Calculated properties

Ge3Si3N8 (P31c), +1% biaxial strain in the (0001) plane / DFT (PBEsol) / average volume per atom: 11.5 Å3/atom
NaBiO2 (C2/c) / DFT (PBE) / shortest Bi–neighbor distance in the first coordination shell: 2.140 Å / longest Bi bond length in the first coordination shell: 2.391 Å
Hf2Ta3MoC6 (Cm, No. 8) / DFT (r2SCAN) (remark: doubtful: it includes the strain energy of another functional's geometry) / heat of formation: -0.75 eV/atom
WMoO6 (Amm2) / rev-vdW-DF2 / calculated Eg (direct): 0.944 eV
Ta2WMoSe8 (P3m1), -1.5% biaxial strain in the (0001) plane / DFT (LDA) / calculated band gap: 0.00 eV
TiSiO4 (I41md), +1.5% biaxial strain in the (100) plane, other dimensions held / DFT (LDA) / calculated band gap: 1.33 eV
CuAu-ordered Ga2AsSb (P-4m2), on the lattice of Al2AsSb / DFT (PBEsol) / average nearest-neighbor distance: 2.538 Å / average nearest-neighbor distance at the 4-coordinate Ga site: 2.568 Å
Ge2SiN4 (Cc, No. 9), +1.5% biaxial strain in the (001) plane / DFT (PBEsol) / average volume per atom: 10.9 Å3/atom
Sn2CGe (P3m1, No. 156) / rev-vdW-DF2 / heat of formation: 0.69 eV/atom
Li2PbNP (P4/mmm) / DFT (PBE) / incompressibility: 64 GPa
Fe3NiSb3As5 (Pm, No. 6) / DFT (PBE) / spin polarisation of the electronic states near the Fermi level: 5.27 % / largest atomic spin magnetic moment: 0.562 Bohr magnetons
PdSeO3, two-dimensional (2D) nanosheet / DFT (PBEsol) / hole effective mass (harmonic mean over directions): 2.226 mₑ
SnGe5N8 (R-3m, No. 166), -2.4% biaxial strain in the (11-20) plane / DFT (r2SCAN) / average volume per atom: 10.1 Å3/atom
Mo2SbS2 (P2_1/m, No. 11), -1% uniaxial strain along [001] / PET-OMAD-S (machine-learned potential) / average volume per atom: 18.3 Å3/atom; vs experiment: unstrained Mo2SbS2 (P21/m): volume = 18.68 Å³/atom (diffraction)
WS3 (P-421m), at 1.5 GPa / LAK / hole effective mass (harmonic mean over directions): 0.813 mₑ
Pb4Zn4S7Se (Cm, No. 8) / PET-OMat-S (machine-learned potential) / average volume per atom: 25.0 Å3/atom
gamma-TiCu, -0.75% uniaxial strain along [110] / revTPSS / density of electronic states g(E) within roughly 0.2 eV on either side of the Fermi level: 0.615 states/eV per atom / average band velocity magnitude at EF: 3.836 10⁵ m/s
IrSb3 (Im-3), -0.8% uniaxial strain along [111] / AM05 / strain energy: 0.726 meV/atom / uniaxial stress (tension positive): -1.151 GPa
Mg3Ag4In (R-3m), -0.5% biaxial strain in the (0001) plane / revTPSS / density of electronic states g(E) within roughly 0.2 eV on either side of the Fermi level: 0.252 states/eV per atom
In5GaTe2Se4, two-dimensional (2D) nanosheet / HSE06+D3(BJ) / calculated band gap: 1.96 eV
CaSrSn2Se6 (Fm-3m, No. 225) / vdW-DF / calculated band gap: 0.00 eV
Cd4Zn4S3Te5 (P3m1, No. 156) / Stillinger-Weber (force field) (remark: without LO-TO splitting) / highest-frequency Γ mode without LO–TO splitting: 438 cm⁻¹
In4PAs3 (Pmm2, No. 25) / vdW-DF-cx / average volume per atom: 28.4 Å3/atom
SnGeSe4 (P-3m1, No. 164) / PBE+D3(BJ) / density of electronic states g(E) within roughly 0.2 eV on either side of the Fermi level: 0.180 states/eV per atom / G_VRH: 18.22 GPa / E_VRH: 46.86 GPa / stiffness matrix element C11: 105.3 GPa / stiffness matrix element C12: 35.39 GPa / stiffness matrix element C13: 22.35 GPa
SnGeO4 (Cmmm), +1% biaxial strain in the (001) plane / PBE0@PBE / calculated band gap: 3.38 eV
Cd5Hg3Te8 (Pm, No. 6), +3% biaxial strain in the (010) plane / PET-OMAD-S (machine-learned potential) / average volume per atom: 35.4 Å3/atom
K2HgO2 (I4/mmm, No. 139), -2% biaxial strain in the (110) plane / HSE06@PBE / calculated Eg (direct): 3.858 eV
MoWTe4 (P-6m2, No. 187) / GLLB-SC / calculated Eg (direct): 1.125 eV
CaCrZn6Al3 (P6_3/mmc, No. 194) / DFT (PBE) / net magnetization: 0.00 μ_B/atom
TaV2MoS6 (R3) / DFT (PBE) (remark: doubtful) / density of electronic states g(E) within roughly 0.2 eV on either side of the Fermi level: 0.531 states/eV per atom / spin polarisation of the electronic states near the Fermi level: 15.27 % / largest atomic spin magnetic moment: 1.633 Bohr magnetons
SrCaZr2O6 (Cmmm, No. 65) / SevenNet-0+D3(BJ) (machine-learned potential) / G_VRH: 86.82 GPa / E_VRH: 218.7 GPa / total-energy difference E − E_P4/mmm: -80.76 meV/atom / Poisson's ratio from the Hill-averaged bulk and shear moduli: 0.260 / polycrystalline P-wave velocity: 7.393 km/s / vt (polycrystal): 4.212 km/s
NaH6SO6F (R3) / DFT (LDA) / hole effective mass (harmonic mean over directions): 5.133 mₑ